compound; symmetry; system; theory; remark; result; measured
Pt3RuSiGe3; Pm; -; PBE; -; electronic DOS in a window of about ±0.2 eV centered on the Fermi energy 0.209 states/eV per atom; -
ZnGa2Se4; Fmm2; -; PET-OMat-S (machine-learned potential); -; volume 24.9 A^3/atom; -
orthorhombic SiSe2; Ibam; +1.5% biaxial strain parallel to (100); PET-OMat-S+D3(BJ) (machine-learned potential); without LO-TO splitting; highest optical phonon frequency at Γ 483 cm⁻¹; unstrained SiSe2 (bulk chain structure of edge-sharing tetrahedra, Ibam): highest zone-centre phonon = 515 cm⁻¹ (Raman)
AgIn; Pm-3m; -; SCAN; doubtful: it includes the strain energy of another functional's geometry; structural energy difference relative to the P4mm form 45.89 meV per atom; -